[r2SCAN] Ni-Pb-Bi compound NiPbBi2 (space group Pnma, #62): volume = 27 Å3/atom
[r2SCAN] iridium aluminum silicide (Ir13Al12Si16) (space group Pm-3m, #221): volume = 15 Å3/atom
[r2SCAN] Ba7I2F12 (space group P-3m1): volume = 24 Å3/atom
[PBEsol] AsB5N4Zr8 (space group P63/mmc, #194): volume = 12 Å3/atom
[r²SCAN+rVV10] silicon ditelluride (space group I-43m, #217): volume = 42 Å3/atom
[r2SCAN] yttrium niobium carbide (YNb2C3) (space group P-3m1, #164): volume = 13 Å3/atom
[r2SCAN] cadmium orthoborate (space group R-3c, #167): volume = 11 Å3/atom [observed: Cd3(BO3)2 (Pnnm): volume 11.70 Å³/atom (290 K, diffraction)]
[HSEsol] Mg11Hg4SnTe16 (space group I-42m): volume = 34 Å3/atom